First-principles data

Task: estimate the r2SCAN, of the electrons alone, at long wavelengths result for Tl2CdSiTe4 (I-42m).
Answer: birefringence 0.065 and refractive index 3.258

Task: estimate the a learned potential, on a structure that the potential relaxed and DFT didn't result for Na3Zn2Sb2Cl (R-3m).
Answer: volume by a learned potential, on a structure that it relaxed and DFT didn't 25.14 Å³ per atom, formation energy by a learned potential, on a structure that it relaxed and DFT didn't -0.794 eV per atom and energy above rivals by a learned potential, on a structure that it relaxed and DFT didn't 51 meV per atom

Task: estimate the optB86b-vdW result for CuPtTe3 (R3m).
Answer: formation energy -0.21 eV per atom

Q: What does HSE06 give for CdSbSe2I (C2/m)?
A: The calculated least direct gap is 1.86 eV.

Task: estimate the r2SCAN result for Mg2InB3 (C2/m).
Answer: formation energy -0.14 eV per atom

Q: What does r2SCAN+rVV10 give for Rb2PbO2 (P-1)?
A: The formation energy is -1.41 eV per atom.

Q: What does r2SCAN give for BaHgGe (P63/mmc)?
A: The volume is 30.4 Å³ per atom.

Task: estimate the r2SCAN result for Pb3(CN2)S2 (C2/m).
Answer: electronic permittivity by r2SCAN 8.60

Task: estimate the r2SCAN+rVV10 result for ZrIBr (Pnma).
Answer: volume 28.9 Å³ per atom

Q: What does r2SCAN, for the best-conducting or the mean polarisation give for LiMg2In2 (Cmmm)?
A: The energy of the lowest plasmon for the best-conducting or the mean polarisation is 11.53 eV.

Q: What does r2SCAN+D4 give for SbOF3 (P42/mnm)?
A: The formation energy is -2.11 eV per atom.

Task: estimate the r2SCAN result for LaTcRu (Imma).
Answer: density 9.66 g/cm³ and states at Fermi level 0.94 per eV per atom

Task: estimate the r2SCAN result for RbSeO2F (Ama2).
Answer: density 3.51 g/cm³, energy above competing phases 6 meV/atom and cohesive energy 3.62 eV/atom

Task: estimate the r2SCAN+rVV10 result for LaMgPb (I4/mmm).
Answer: formation energy -0.62 eV per atom

Q: What does r2SCAN give for Zr2SnB2 (R-3m)?
A: The magnetic moment is 0.00 μB per atom.

Experiment gives Cs2LiGaF6 (P-3m1) a volume of 17.20 Å³/atom (diffraction).
Q: What does r2SCAN give for Cs2LiGaF6 (P-3m1)?
A: The volume is 17.0 Å³ per atom.